Computed values

According to hybrid DFT (HSE06), CuSbTeSe (Pnma) has a calculated smallest direct gap of 1.29 eV.

At the hybrid DFT (HSE06) level, Ge3SiO8 (Cmmm, No. 65) shows a calculated smallest direct gap of 4.53 eV, a calculated fundamental gap including spin–orbit effects of 4.53 eV, a density of 5.83 g/cm^3 and a decomposition energy ΔEd (compound minus competing phases) of 60 meV/atom.

According to hybrid DFT (HSE06), Zn2WMo2O8 (Cmc21, No. 36) has a calculated smallest direct gap of 2.75 eV.

At the HSEsol level, chalcopyrite cadmium silicon diarsenide shows a calculated smallest direct gap of 1.54 eV, a calculated fundamental gap including spin–orbit effects of 1.49 eV, a density of 5.17 g/cm^3 and a decomposition energy ΔEd (compound minus competing phases) of -54 meV/atom. As measured, it has a band gap of 1.52 eV, a band gap of 1.55 eV and a density of 5.12 g/cm³ (chalcopyrite, X-ray density, X-ray diffraction).

According to hybrid DFT (HSE06), ReAl2Si (P42/mnm, No. 136) has a calculated smallest direct gap of 1.07 eV.

According to hybrid DFT (HSE06), indium sesquiselenide (In2Se3) (Cm, No. 8) has a calculated smallest direct gap of 1.47 eV and a calculated fundamental gap including spin–orbit effects of 1.17 eV. As measured, In2Se3 (alpha, 3R rhombohedral, R3m) has a band gap of 1.42 eV (single crystal, UV-vis absorption). As measured, In2Se3 (phase not stated) has a smallest direct gap of 1.42 eV (direct).

According to hybrid DFT (HSE06), GaAsHCl (P3m1) has a calculated smallest direct gap of 2.23 eV and a calculated fundamental gap including spin–orbit effects of 2.12 eV.

According to hybrid DFT (HSE06), PdPtS2 (P42/m, No. 84) has a calculated smallest direct gap of 1.00 eV, a density of 8.87 g/cm^3 and a decomposition energy ΔEd (compound minus competing phases) of 34 meV/atom.

According to hybrid DFT (HSE06), Al4AsP3 (Amm2) has a calculated smallest direct gap of 2.11 eV.

At the hybrid DFT (HSE06) level, Zn4In5RhV2O18 (C2/m, No. 12) shows a calculated smallest direct gap of 2.61 eV and a decomposition energy ΔEd (compound minus competing phases) of 31 meV/atom.

At the hybrid DFT (HSE06) level, InAl4N5 (Cmc21, No. 36) shows a calculated smallest direct gap of 3.37 eV, a calculated fundamental gap including spin–orbit effects of 3.37 eV, a density of 4.31 g/cm^3 and a decomposition energy ΔEd (compound minus competing phases) of 64 meV/atom. In experiments on Al0.8In0.2N (alloy, P63mc), the band gap is 4.44 eV (film, in the basal plane, 300 K, spectroscopic ellipsometry) and the band gap is 4.24 eV (film, along c, 300 K, spectroscopic ellipsometry).

At the hybrid DFT (HSE06) level, NH4ZnF3 (P-4m2) shows a calculated smallest direct gap of 7.74 eV.

According to HSE06+D3, Sn(BF4)2 (Fm-3m) has a calculated smallest direct gap of 7.43 eV, a density of 2.63 g/cm^3 and a decomposition energy ΔEd (compound minus competing phases) of -11 meV/atom.

According to hybrid DFT (HSE06), Zn3BeSe4 (I-42m) has a calculated smallest direct gap of 2.98 eV.

According to hybrid DFT (HSE06), ZnIn2S4 (R3m) has a calculated smallest direct gap of 1.08 eV. When ZnIn2S4 (hexagonal, P63mc) is measured, the band gap is 2.5 eV (powder, 300 K, UV-Vis diffuse reflectance).

According to B3LYP, SrGe3Se4 (R3m, No. 160) has a calculated smallest direct gap of 1.97 eV, a calculated fundamental gap including spin–orbit effects of 1.85 eV, a density of 4.41 g/cm^3 and a decomposition energy ΔEd (compound minus competing phases) of 53 meV/atom.

According to hybrid DFT (HSE06), MgNb2O4 (Pbcn) has a calculated smallest direct gap of 2.36 eV.

At the hybrid DFT (HSE06) level, cadmium monosulfide (CdS) (R3m, No. 160) shows a calculated smallest direct gap of 2.14 eV. In experiments on CdS (P63mc), the band gap is 2.42 eV (bulk).

According to HSEsol, ZrAuGa (F-43m, No. 216) has a calculated smallest direct gap of 1.02 eV, a density of 9.94 g/cm^3 and a decomposition energy ΔEd (compound minus competing phases) of 71 meV/atom.

According to hybrid DFT (HSE06), Bi2OSe2 (P4/nmm) has a calculated smallest direct gap of 1.13 eV.

According to DFT (r2SCAN), Y3Sb5O12 (I-43m) has a calculated smallest direct gap of 3.62 eV.

At the hybrid DFT (HSE06) level, copper antimony ditelluride (CuSbTe2) (Pnma, No. 62) shows a calculated smallest direct gap of 1.06 eV.

According to r²SCAN+U, Ti3SnO8 (P-4m2) has a calculated smallest direct gap of 2.92 eV.

At the hybrid DFT (HSE06) level, Lu4Zr3O12 (P-1, No. 2) shows a calculated smallest direct gap of 5.97 eV.

At the HSE06+D3 level, Al2BiAs (I-42d, No. 122) shows a calculated smallest direct gap of 1.49 eV, a density of 5.42 g/cm^3 and a decomposition energy ΔEd (compound minus competing phases) of 64 meV/atom.

At the hybrid DFT (HSE06) level, Tl3PbZrSe4I (P41) shows a calculated smallest direct gap of 1.91 eV and a calculated fundamental gap including spin–orbit effects of 1.42 eV.

According to r²SCAN+U+rVV10, LiCuO2 (I41/amd, No. 141) has a calculated smallest direct gap of 0.81 eV.

At the r²SCAN+rVV10 level, Al2Si4O10(O2) (P-1, No. 2) shows a calculated smallest direct gap of 3.89 eV.

At the hybrid DFT (HSE06) level, BaCu2GeTe4 (P3121, No. 152) shows a calculated smallest direct gap of 1.38 eV.

According to hybrid DFT (HSE06), Be2SeS (I-42d, No. 122) has a calculated smallest direct gap of 3.69 eV and a calculated fundamental gap including spin–orbit effects of 3.61 eV.

According to hybrid DFT (HSE06), Li2HgSiSe4 (P-42m) has a calculated smallest direct gap of 2.17 eV.

According to hybrid DFT (HSE06), HfSnSe4 (P4122) has a calculated smallest direct gap of 1.05 eV.